[PET-OMAD-S (machine-learned potential)] WTi2VC4 (space group R3m, no. 160): E_form = -0.61 eV per atom
[HSE03] (100)-oriented Cs2VF4 surface (space group I4/mmm, no. 139), film thickness 4.2 Å (remark: not the ground state): net magnetic moment μ = 0.43 μB/atom
[BEEF-vdW] Hf3ZrO (space group Pm-3m, no. 221): average DOS within approximately ±0.4 eV of the Fermi level = 0.771 states/eV per atom
[r2SCAN+SOC] Ca2Pd9Bi (space group P4/mmm, no. 123): average DOS within approximately ±0.4 eV of the Fermi level = 0.614 states/eV per atom
[DFT-HSE06] CaMg5Sc4 (space group P4/mmm, no. 123), neutral Sc antisite on the Mg site (Sc_Mg) (site 1 of 3), 40-atom cell, μ_i = μ_i(pure element) (remark: doubtful: it includes the strain energy of another functional's geometry): formation energy = 0.48 eV
[HISS] (001)-oriented SrAgVTe3 surface (space group P21/m, no. 11), film thickness 9.4 Å (remark: doubtful): computed band gap = 1.02 eV
[PBEsol+D3(BJ)] CaC2N2S2 (space group C2/c, no. 15): mean atomic volume = 16.0 A^3/atom [experiment: volume 17.37 Å³/atom (diffraction)]
[DFT-r2SCAN] SrRu2IrGa4 (space group R-3m, no. 166), Mn incorporated on the Ir sublattice (Mn_Ir), substitution level 1/4 (remark: doubtful): substitutional energy = 0.26 eV
[DFT-HSE06] Sc2Ru3Co (space group R-3m, no. 166), Fe incorporated on the Co sublattice (Fe_Co), substitution level 1/4: average DOS within approximately ±0.4 eV of the Fermi level = 0.479 states/eV per atom, spin polarisation of the electronic states near the Fermi level = -19.90 %, total magnetic moment per cell = 3.617 μ_B, maximum spin magnetic moment on a single atom = 3.240 μ_B
[vdW-DF2] ordered LaP0.5As0.5 (space group P4/mmm, no. 123), neutral As vacancy (V_As), 32-atom simulation cell: average DOS within approximately ±0.4 eV of the Fermi level = 0.287 states/eV per atom
[GAM] Tl2MnBr2Cl4 (space group I4/mmm, no. 139): net magnetic moment μ = 0.33 μB/atom
[N12] Nb3V3Pt2 (space group R32): average DOS within approximately ±0.2 eV of the Fermi level = 1.522 states/eV per atom
[DFT-r2SCAN] Cs2PdI2Cl4 (space group I4/mmm, no. 139): lattice constant a = 8.223 angstrom, c = 8.920 angstrom [experiment: a = 8.146, c = 8.991 Å]
[DFT-r2SCAN] Ca3ScAu4 (space group P4/mmm): mean atomic volume = 22.4 A^3/atom
[DFT-r2SCAN] YIrAl4Si2 (space group P4/mmm), Ag substituting for Ir, 1 in 4: substitutional energy = 3.64 eV
[DFT-PBEsol] Y3PdAuAgIn3 (space group P3), neutral In-on-Y antisite, 27-atom cell: average DOS within approximately ±0.4 eV of the Fermi level = 0.445 states/eV per atom